DFT results

Compound & Space group & Method & Formation energy [eV per atom] & measured \\
\hline
ScAu2 & I4/mmm & vdW-DF-cx & -0.86 & formation enthalpy -250.2 kJ/mol (high-temperature direct synthesis calorimetry) \\
sulvanite Cu3NbSe4 & P-43m & rev-vdW-DF2 & -0.48 & - \\